{"compound": "Ag2F8Zn3", "space_group": "C2/m", "method": "DD-RSH-CAM with spin-orbit coupling", "calculated E_gap [eV]": 6.93}
{"compound": "FeCoNi3", "space_group": "P4/mmm", "method": "r²SCAN", "calculated E_gap [eV]": 0.00}
{"compound": "ordered CuInSe0.5S1.5", "space_group": "C2", "method": "HSE", "calculated E_gap [eV]": 1.12, "lab value": "CuInSe0.5S1.5 (alloy, I-42d): band gap 1.3 eV (film, spray pyrolysis)"}
{"compound": "TlScTiO4", "space_group": "P4/nmm", "method": "HSE", "calculated E_gap [eV]": 2.99}
{"compound": "AsLiPd6", "space_group": "I4/mmm", "method": "r²SCAN", "calculated E_gap [eV]": 0.00}
{"compound": "O6PbTi2", "space_group": "C2/m", "method": "G0W0 with spin-orbit coupling", "calculated E_gap [eV]": 2.30}
{"compound": "AuMgRbS2", "space_group": "Cmme", "method": "r²SCAN", "calculated E_gap [eV]": 2.61}
{"compound": "alpha-potassium tetrabromozincate", "method": "HSE", "calculated E_gap [eV]": 4.95}
{"compound": "Zn2TeSe", "space_group": "R3m", "method": "DD-r2SCANH with spin-orbit coupling", "calculated E_gap [eV]": 1.51, "lab value": "ZnSe0.5Te0.5 (alloy, F-43m): band gap 2.12 eV"}
{"compound": "CGe7O40Sn24", "space_group": "P1", "system": "no spin", "method": "r2SCANh", "calculated E_gap [eV]": 2.58}
{"compound": "HgGa2Se2", "space_group": "R-3m", "method": "HSE", "calculated E_gap [eV]": 1.72}
{"compound": "AgC2GaTi4", "space_group": "P-6m2", "method": "r²SCAN", "calculated E_gap [eV]": 0.00}
{"compound": "BaTe3", "space_group": "P-421m", "method": "HSE", "calculated E_gap [eV]": 1.52}
{"compound": "Ag3PS4 (silver thiophosphate)", "space_group": "Pmn21", "method": "DD-r2SCANH with spin-orbit coupling", "calculated E_gap [eV]": 2.62, "lab value": "band gap 2.43 eV (powder, diffuse reflectance)"}
{"compound": "Ba3Ga2N4", "space_group": "Pnna", "method": "HSE", "calculated E_gap [eV]": 2.65}
{"compound": "HfK4Se4", "space_group": "P42/nmc", "method": "HSE", "calculated E_gap [eV]": 3.68}
{"compound": "Bi5Cd2In", "space_group": "Cm", "method": "r2SCAN+rVV10", "calculated E_gap [eV]": 0.00}
{"compound": "AlCNSi", "space_group": "Pmc21", "method": "HSE", "calculated E_gap [eV]": 3.89}
{"compound": "Sr3Si2As4", "space_group": "C2/c", "method": "G0W0 with spin-orbit coupling", "calculated E_gap [eV]": 1.87}
{"compound": "WO3 (tungsten(VI) oxide)", "space_group": "R3c", "method": "HSE", "calculated E_gap [eV]": 3.74, "lab value": "WO3 (P21/c): band gap 2.7 eV"}
{"compound": "Mg2Si", "space_group": "Fm-3m", "method": "HSE", "calculated E_gap [eV]": 0.55, "lab value": "band gap 0.77 eV (antifluorite, 0 K)"}
{"compound": "Ag3CsTe2", "space_group": "C2/m", "method": "G0W0 with spin-orbit coupling", "calculated E_gap [eV]": 1.14}
{"compound": "S3TaTl", "space_group": "Pnma", "method": "HSE", "calculated E_gap [eV]": 1.10, "lab value": "band gap 0.78 eV (chain structure of edge-sharing double octahedra, powder, optical measurement)"}
{"compound": "BeCd2O3", "space_group": "Cmc21", "method": "HSE", "calculated E_gap [eV]": 2.15}